Simulation summary

When ordered In0.4Ga0.4Al0.2N in I-4m2, no. 119 is calculated with DFT-r2SCAN, the calculated Eg is 1.23 eV.

We ran PBE+D3(BJ) on β-GaS in P63/mmc (started as P63/mmc) and found that its calculated Eg is 1.56 eV. As measured, GaS (P63/mmc) has a band gap of 2.5 eV.

When ordered Mo0.5W0.5STe in P-6m2, no. 187 (biaxially strained by -1.5% in the (0001) plane) is calculated with DFT (LDA), the calculated Eg is 0.00 eV.

When ordered Cd0.875Zn0.125S in P3m1, no. 156 (biaxially strained by +0.8% in the (11-20) plane) is calculated with HSE06@PBE, the calculated Eg is 2.11 eV.

We ran HSE06@PBE on Li2PtF6 in P42/mnm (+3% biaxial strain in the (001) plane, other dimensions held) and found that its calculated Eg is 4.66 eV.

When Hf1 O9 Sn2 Sr3 in P4/mmm, no. 123 is calculated with DFT-HSE06, the calculated Eg is 3.57 eV.

When ordered Ga3.5Al0.5NSb3 in R3m, no. 160 is calculated with HSE03, the calculated Eg is 0.00 eV.

When WZ InP is calculated with DFT-HSE06, the calculated Eg is 1.56 eV. Experiment gives InP (P63mc) a band gap of 1.42 eV (nanostructure, 300 K, photoluminescence).

We ran HSE06@PBE on hexagonal Na3Sb in P63/mmc and found that its calculated Eg is 1.02 eV. Measurements on it find a band gap of 1.1 eV (hexagonal, Na3As type, n-type).

When Ru2PdIrSi2 in P-6m2 (on the lattice of Ru2PdNiSi2) is calculated with DFT (LDA), the calculated Eg is 0.00 eV.

We ran DFT (LDA) on Ga5N2As3 in Imm2 (at 3 GPa) and found that its calculated Eg is 0.00 eV.

When a 2D slab of S2 Sb2 Sn1 Te2 (+4% equibiaxial in-plane strain) is calculated with HSE06@PBE, the calculated Eg is 0.39 eV.

When Al1 In5 N6 in P-4m2, no. 115 (biaxially strained by +1.5% in the (001) plane) is calculated with mBJ, the calculated Eg is 0.96 eV.

We ran DFT-HSE06 on defect chalcopyrite CdIn2Te4 in I-4, no. 82 ([001] axis strained by +1.6%, remaining dimensions unchanged) and found that its calculated Eg is 1.54 eV. In experiments on unstrained CdIn2Te4 (I-4), the band gap is 1.2 eV (295 K, photocurrent spectroscopy).

When ordered AlTe0.5Se0.5 in R3m, no. 160 is calculated with PBE+D3(BJ), the calculated Eg is 0.99 eV.

When Al1 N3 Sc2 in P-3m1, no. 164 is calculated with DFT-PBE, the calculated Eg is 0.39 eV.

We ran GFN1-xTB (tight binding) on ordered Hf0.25Zr0.75Se2 in P1, no. 1 and found that its calculated Eg is 0.57 eV.

When ordered AlIn0.5Ga0.5O3 in R3, no. 146 is calculated with GW (G0W0 from PBE), the calculated Eg is 5.15 eV.

When ordered Ge0.125Si0.875 in Cm, no. 8 (initial symmetry: Cm (No. 8)) is calculated with r2SCAN0, the calculated Eg is 1.89 eV.

When Al1 P1 Pt2 Ti2 in R3m, no. 160 is calculated with DFT-r2SCAN, the calculated Eg is 0.88 eV.

When a 2D slab of ordered As2S1.5Se1.5 is calculated with DFT-PBE, the calculated Eg is 0.89 eV.

We ran PBE0@PBE on cubic BAs in F-43m and found that its calculated Eg is 2.49 eV. Measurements on it find a band gap of 1.82 eV (cubic (zinc blende), single crystal, 300 K, UV-visible absorption).

When PtSn2Nb2S10 in Cm is calculated with PBE0@PBE (remark: doubtful: the step to a band edge, which was taken from another method's bands, may not hold here), the calculated Eg is 0.85 eV.

We ran DFT-r2SCAN on rock-salt RbBr (biaxially strained by +1% in the (001) plane) and found that its calculated Eg is 4.79 eV. Experiment gives unstrained RbBr (Fm-3m) a band gap of 7.7 eV (single crystal).

When Al2 O6 Pb1 Ti1 in P-3m1, no. 164 is calculated with DFT-PBE, the calculated Eg is 0.00 eV.

When ordered Cd0.5Hg0.5S in R3m, no. 160 is calculated with DFT-PBE (remark: doubtful: the gap is so narrow that the bands may be crossed or inverted), the calculated Eg is 0.13 eV.

We ran PBE0@PBE on a sheet of GeBi2Te4 (-1% uniaxial strain along a shortest lattice vector) and found that its calculated Eg is 1.36 eV.

When stannite CuZn2GaS4 (+1% uniaxial deformation along [001]) is calculated with HSE06+D3(BJ), the calculated Eg is 2.68 eV.

We ran DFT-PBEsol on ordered Ta0.5Nb0.5As0.5P0.5 in Pmm2, no. 25 ((001) plane strained biaxially by +1.5%, remaining dimensions unchanged) and found that its calculated Eg is 0.00 eV.

We ran HSE06@PBE on α-MgCl2 in R-3m (+3% biaxial strain in the (0001) plane, other dimensions held) and found that its calculated Eg is 6.58 eV. In the lab, unstrained MgCl2 (R-3m) shows a band gap of 9.2 eV.

We ran DFT-PBEsol on C2 Ta1 Ti1 V1 W1 in Pm, no. 6 (+2.25% uniaxial deformation along [100]) and found that its calculated Eg is 0.00 eV.

We ran DFT-PBE on C2 Mn5 Sc1 Sn2 in I4/mmm, no. 139 and found that its calculated Eg is 0.00 eV.